Formula, Symmetry, Method, Result, lab value
copper cobalt sulfide (CuCo2S4), Fd-3m, isotropic Eliashberg theory in r2SCAN, superconducting temperature by isotropic Eliashberg theory in r2SCAN 2.1 K, "superconducting temperature 4.2 K (by resistivity, susceptibility and heat capacity, on a polycrystal)"
LaY3, Cmcm, DFT-PBEsol, volume 32.2 Å³/atom, -
α-platinum dioxide, P-3m1, r2SCAN+D4, "density-of-states mass of the electrons 3.46 mₑ; electrons' least distance to the next band, among the states near their edge 1.28 eV; electron mass in the lightest direction 0.88 mₑ; electron mass in the heaviest direction 1.36 mₑ; electrons' distance to the next band at their edge 1.50 eV; density-of-states mass of the holes 10.43 mₑ", -
Ag3AsI6, C2/m, DFT-HSE06, calculated band gap 1.77 eV, -